First-principles data

* orthorhombic Ni2Ge: PET-OMat-S (machine-learned potential) cell volume per atom 11.9 A^3/atom
* monoclinic ordered Ge0.2Si0.8C in Cm: PBE cell volume per atom 10.9 A^3/atom
* Cs2PbHgBr6 in P4/mmm: r²SCAN cell volume per atom 38.6 A^3/atom
* BaLaCo2O6 in P4/mmm, spins ferromagnetic: PBEsol cell volume per atom 11.3 A^3/atom
* Tl5GaBi6 in I4/mmm: PET-OMAD-S (machine-learned potential) cell volume per atom 28.8 A^3/atom
* InGa2Sb3 in Imm2, at 1 GPa: PET-MAD-S 1.6 (machine-learned potential) cell volume per atom 30.2 A^3/atom
* rhombohedral RuCo3 in R-3m, (0001) biaxial strain, ε = -1%: SevenNet-l3i5 (machine-learned potential) cell volume per atom 11.7 A^3/atom
* 3R-CuInO2, (0001) biaxial strain, ε = -2%: PET-OMat-S+D3(BJ) (machine-learned potential) cell volume per atom 13.5 A^3/atom [experiment: unstrained CuInO2 (R-3m): volume = 13.60 Å³/atom (diffraction)]